DFT results

GGA-PBE run on ordered AlP0.5As0.5 (R3m), +2.4% (0001) biaxial strain, out-of-plane dimension fixed finished: εs = 11.4
r2SCAN meta-GGA run on TiWC (P3m1) finished: density of electronic states g(E) within roughly 0.2 eV on either side of the Fermi level = 0.249 states/eV per atom, Fermi-surface average of vF = 2.351 10⁵ m/s
DFT-LDA run on In3PNSb (Imm2) (remark: doubtful: it includes the strain energy of another functional's geometry) finished: formation energy from the elements = 0.08 eV atom⁻¹
MACE-MPA-0 (machine-learned potential) run on CdHfSb2 (P3m1) finished: wavenumber of the lowest-lying optical phonon at the Brillouin zone centre (negative if imaginary) = 32.45 cm⁻¹
DFT-LDA run on tetragonal potassium chlorostannate, -1.5% uniaxial strain parallel to [001] (remark: doubtful) finished: direction-averaged hole mass mh (harmonic mean) = 1.453 mₑ
DFT-LDA run on Zr2CoAg (Amm2), -0.5% biaxial strain in the (010) plane finished: calculated Eg = 0.00 eV
GFN1-xTB (tight binding) run on Al4SbPAs2 (Pm), -0.75% uniaxial strain parallel to [001] (remark: without LO-TO splitting) finished: top zone-centre optical mode = 415 cm⁻¹
GGA-PBE run on hafnium germanate (I41/a) finished: volume per atom = 10.7 Å³/atom [experiment: volume = 10.34 Å³/atom (diffraction)]
DFT-LDA run on Al2AsSb (Pmm2) finished: calculated lowest direct bandgap = 0.906 eV
PET-MAD-S 1.6 (machine-learned potential) run on Na2LiSb3S6 (P2/m) finished: wavenumber of the lowest-lying optical phonon at the Brillouin zone centre (negative if imaginary) = -237.9 cm⁻¹
PET-OMat-S (machine-learned potential) run on ordered MgS0.4Se0.6 (I-4m2) finished: formation energy from the elements = -1.31 eV atom⁻¹
GGA-PBEsol run on A-type lutetium sesquioxide (P-3m1), biaxially strained by -1.5% in the (0001) plane finished: volume per atom = 12.4 Å³/atom [experiment: unstrained Lu2O3 (I213): volume = 13.94 Å³/atom (diffraction)]
SevenNet-l3i5 (machine-learned potential) run on Cs2AuF4 (I4/mmm) finished: bulk modulus K = 27 GPa
RPBE run on rock-salt cadmium(II) selenide finished: Fermi-surface average of vF = 3.873 10⁵ m/s
r2SCAN meta-GGA run on ScBa2TaO6 (Amm2) finished: volume per atom = 14.1 Å³/atom
r2SCAN meta-GGA run on ScAsSe2Te, sheet (remark: doubtful) finished: electron affinity (EA) = 5.29 eV
PBE0 run on cadmium iron oxide (I41/amd) finished: maximum spin magnetic moment on a single atom = 4.208 Bohr magnetons
r2SCAN meta-GGA run on Mn6FeNi (Pm-3) (remark: doubtful) finished: vL (polycrystal) = 6.980 km/s, shear sound speed (polycrystalline) = 3.312 km/s, Debye characteristic temperature from elastic data = 508.5 K
Stillinger-Weber (force field) run on WS2, sheet, +0.75% biaxial strain in its plane (remark: without LO-TO splitting) finished: top zone-centre optical mode = 487 cm⁻¹
r2SCAN meta-GGA run on hexagonal-diamond germanium, applied [11-20]–[0001] shear of +1.2% finished: wavenumber of the lowest-lying optical phonon at the Brillouin zone centre (negative if imaginary) = 54.98 cm⁻¹
GGA-PBEsol run on Li2FeO3 (Cmc21), +2% biaxial strain in the (100) plane, other dimensions held finished: average nearest-neighbor distance = 1.827 Å, shortest Li nearest-neighbour distance = 1.982 Å, longest Li–X distance (X = first-shell neighbor) = 2.057 Å
GGA-PBEsol run on Pr3InN (Pm-3m) finished: magnetization M = 1.37 μ_B/atom
r2SCAN meta-GGA run on LaLuScAlO6 (R3) finished: density = 6.283 g/cm^3, average nearest-neighbor distance = 2.030 Å, cell length a = 5.506 Å, c lattice constant = 14.55 Å, mean distance d_avg of the 6 nearest atoms from the La site = 2.564 Å
r2SCAN meta-GGA run on HfTaC2 (Cm), at the lattice parameters of HfZrC2 finished: density of electronic states g(E) within roughly 0.4 eV on either side of the Fermi level = 0.261 states/eV per atom
GGA-PBE run on RuPtNi2Al8 (C2) finished: calculated Eg = 0.00 eV
PBE+rVV10L run on Sr2ZrTiO6 (P4mm) finished: volume per atom = 13.4 Å³/atom
GGA-PBE run on NiVAs2 (Pmn21) (remark: doubtful: it includes the strain energy of another functional's geometry) finished: formation energy from the elements = -0.33 eV atom⁻¹
PBE+D3(BJ) run on Al2GaN2As (P3m1) finished: bulk modulus K = 118 GPa
PET-MAD-S 1.6 (machine-learned potential) run on pyrite-type CdSe2 finished: formation energy from the elements = -0.47 eV atom⁻¹
r2SCAN+rVV10 run on B4N2AsP (P1), +1% uniaxial strain parallel to [001] finished: density of electronic states g(E) within roughly 0.2 eV on either side of the Fermi level = 0.130 states/eV per atom
GGA-PBE run on VAl3O6 (R3), biaxially strained by -3% in the (0001) plane finished: volume per atom = 8.8 Å³/atom
DFT-LDA run on In3GaAs3Bi (Amm2) finished: wavenumber of the lowest-lying optical phonon at the Brillouin zone centre (negative if imaginary) = 21.50 cm⁻¹